DFT results

crystal & symmetry & case & functional & remark & result & measured \\
\hline
MoMn$_{4}$OsZn$_{2}$C & No. 47 & - & DFT-r2SCAN & - & magnetocrystalline anisotropy field from self-consistent r2SCAN calculations 10.5 T; magnetic hardness parameter κ (self-consistent r2SCAN) 2.04; theoretical limit of the maximum energy product (self-consistent r2SCAN) 316 kJ/m³; r²SCAN-calculated μ_0M_s 1.26 T & - \\
Cu$_{2}$MoO$_{6}$ & No. 136 & - & DFT-r2SCAN & - & net magnetic moment μ 0.0 μB/atom & - \\
WMo2N & R-3m & - & DFT-r2SCAN & - & formation energy per atom 0.0 eV per atom & - \\
Hf2MnZn3 & P63/mmc & - & DFT-r2SCAN & - & volumetric mass density 10.36 g cm⁻³; E$_{coh}$ per atom 3.68 eV per atom; DOS(E$_{F}$) 0.348 per eV per atom & - \\
La$_{5}$YGe$_{4}$ & No. 12 & - & DFT-r2SCAN & - & V/N 29 A^3/atom & - \\
K5Ag8TbF32 & P422 & - & DFT-HSE06 & - & formation energy per atom -1.8 eV per atom & - \\
PdIn2SiSe6 & P-1 & - & r2SCAN+rVV10 & - & V/N 26 A^3/atom & - \\
Cu$_{2}$FeGaS$_{4}$ & No. 121 & - & DFT-r2SCAN & - & V/N 18 A^3/atom & - \\
Nb8Mn12Be3Al & P2/m & (110) surface & DFT-r2SCAN & - & surface formation energy 2.4 J/m² & - \\
V$_{11}$MnGa$_{6}$N$_{6}$ & No. 157 & double counting: fixed, bands: r2scan, kelvin: 600 & r2SCAN+DMFT at 600 K with a fixed double counting & - & share of the density of states projected onto magnetic ions at the poorer gap edge in dynamical mean-field theory (0 if there is no gap or a wide band sets it) 0.00 % & - \\
Th3OsH4O4 & P4/mmm & - & r2SCAN+rVV10 & - & shear modulus G 60 GPa; Young's modulus of elasticity 163 GPa & - \\
Mn$_{2}$NCl & No. 33 & - & r2SCAN+U+rVV10 & - & volumetric mass density 3.73 g cm⁻³ & - \\
Ca$_{3}$Ni$_{5}$ & No. 194 & - & a search for other structures (r2SCAN, from learned potentials' guesses) & - & energy difference E(lowest other structure found) − E(crystal) -8 meV atom⁻¹ & - \\
ThMnFeAl$_{2}$ & No. 119 & - & DFT-r2SCAN & - & volumetric mass density 6.87 g cm⁻³; E$_{hull}$ (compound itself excluded from the hull) 146 meV atom⁻¹; E$_{coh}$ per atom 4.39 eV per atom; DOS(E$_{F}$) 0.51 per eV per atom & - \\
Li$_{2}$FeV(P$_{2}$O$_{7}$)$_{2}$ & No. 1 & - & r2SCAN+U & the magnetic order is undecided & site magnetic moment (max.) 4.05 Bohr magnetons; J$_{s}$ 0.13 T; lowest energy among non-FM spin configurations, referenced to FM -3 meV per magnetic atom & - \\
Sr$_{2}$Y$_{2}$O$_{5}$ & No. 11 & - & DFT-r2SCAN & - & volumetric mass density 5.24 g cm⁻³; E$_{hull}$ (compound itself excluded from the hull) 29 meV atom⁻¹; E$_{coh}$ per atom 6.35 eV per atom & - \\
Fe$_{6}$SeO$_{12}$ & No. 148 & - & DFT-r2SCAN & - & bulk elastic modulus 201 GPa & - \\
MnCu & No. 123 & - & the RPA on formation and cohesion (on r2SCAN's orbitals) & - & RPA cohesive energy 2.92 eV per atom & - \\
Sc$_{2}$WN$_{4}$ & No. 70 & - & DFT-r2SCAN & - & formation energy per atom -1.3 eV per atom & - \\
mercuric telluride & No. 62 & - & DFT-HSE06 & - & theoretical minimum direct band gap 1.13 eV; theoretical band gap with SOC 0.46 eV & HgTe (F-43m): band gap = 0 eV (a semimetal, at an unstated temperature); HgTe (zincblende, F-43m): band gap = 0.0 eV (298 K, zero-gap, direct) \\
LiVO2 & C2/m & - & r2SCAN+U & - & V/N 9 A^3/atom & - \\
CoGa2Se3 & C2/m & - & r2SCAN+rVV10 & - & volumetric mass density 5.60 g cm⁻³; E$_{hull}$ (compound itself excluded from the hull) 91 meV atom⁻¹; E$_{coh}$ per atom 3.68 eV per atom; DOS(E$_{F}$) 0.26 per eV per atom & - \\
ZrPt$_{3}$Si & No. 63 & - & DFT-r2SCAN & - & net magnetic moment μ 0.0 μB/atom & - \\
LiFeAlH$_{6}$ & No. 149 & (11-20) surface plane, without spin polarization & DFT-r2SCAN & - & surface formation energy 0.2 J/m² & - \\
La$_{2}$V$_{5}$Sb$_{3}$ & No. 38 & - & r2SCAN+rVV10 & - & volumetric mass density 6.50 g cm⁻³; E$_{hull}$ (compound itself excluded from the hull) 133 meV atom⁻¹; E$_{coh}$ per atom 4.75 eV per atom; DOS(E$_{F}$) 0.51 per eV per atom & - \\
Mo$_{5}$O$_{12}$ & No. 60 & - & r2SCAN+U & - & V/N 18 A^3/atom & - \\
Li$_{2}$BiIO$_{5}$ & No. 19 & - & DFT-r2SCAN & - & V/N 14 A^3/atom & - \\
Ta$_{3}$AgSi & No. 8 & - & DFT-r2SCAN & - & net magnetic moment μ 0.0 μB/atom & - \\
Cu$_{2}$Be$_{7}$O$_{9}$ & No. 117 & - & r2SCAN+U & - & bulk elastic modulus 219 GPa & - \\
Pb$_{9}$Ti$_{5}$O$_{28}$ & No. 2 & - & r2SCAN+U+rVV10 & - & V/N 12 A^3/atom & - \\
FeNbTe2 & Pmna & (010) surface & DFT-PBEsol & - & work function Φ 4.4 eV & - \\
PbCu$_{2}$O$_{3}$ & No. 67 & - & DFT-r2SCAN & - & V/N 13 A^3/atom & - \\